Computed values

At the TPSS level, trigonal CaMn2P2 in P-3m1, no. 164 (remark: doubtful) shows a volume of 17 Å³/atom.
At the PBEsol level, tetragonal TaTiW4Mo2 in P-4m2, no. 115 shows a volume of 16 Å³/atom.
According to SevenNet-0 (machine-learned potential), Li3AgGe2O6 in P21 has a volume of 12 Å³/atom.
According to TM, tetragonal RbKNa2Se2 in P4mm, no. 99 has a volume of 29 Å³/atom.
At the LDA level, TiSnSe4 in C2/m (+2.4% biaxial strain in the (100) plane) shows a volume of 23 Å³/atom.
At the r2SCAN level, Mg7Sb in P-6m2 shows a volume of 23 Å³/atom.
At the vdW-DF3-opt2 level, orthorhombic Cd2Sn2S3Te in Amm2, no. 38 shows a volume of 24 Å³/atom.
At the r2SCAN level, tetragonal CaGe2Zn2 in I4/mmm, no. 139 shows a volume of 19 Å³/atom. When it is measured, the volume is 19.23 Å³/atom (diffraction).